DFT results

| Crystal | Space group | Case | Method | Remark | Result | experimental value |
|---|---|---|---|---|---|---|
| Ni5Pt3 | Cmmm, #65 | - | r2SCAN | - | formation enthalpy -0.10 eV/atom | - |
| Tl2GeO3 | Cmc2_1, #36 | - | HSE06 | - | calculated minimum vertical gap between the valence and conduction bands 3.57 eV | - |
| Ca3BN3 | P4/mmm, #123 | (110) surface plane | r2SCAN | - | surface energy 0.69 J m⁻² | - |
| Heusler Ru2TaGa | Fm-3m | - | r2SCAN | - | B_0 263 GPa | - |
| tulameenite (FePt2Cu) | - | - | r2SCAN | - | magnetic moment 0.00 μ_B/atom | - |
| SiS2 | I-42d, #122 | - | HSE06 | - | calculated minimum vertical gap between the valence and conduction bands 4.01 eV; density ρ 1.14 g/cm^3; decomposition energy ΔE_d (compound minus competing phases) 20 meV atom⁻¹ | SiS2 (Ibam): density 2020 kg/m³ (298 K) |
| Cs3InO3 | P21/c | (100) surface | RPBE | relaxed again to an a axis 6% longer than its try's | H adsorption energy (RPBE) -0.48 eV | - |
| orthorhombic SiP | - | - | r²SCAN+rVV10 | - | volume per atom 20.7 Å3/atom | volume 20.64 Å³/atom (293 K, diffraction) |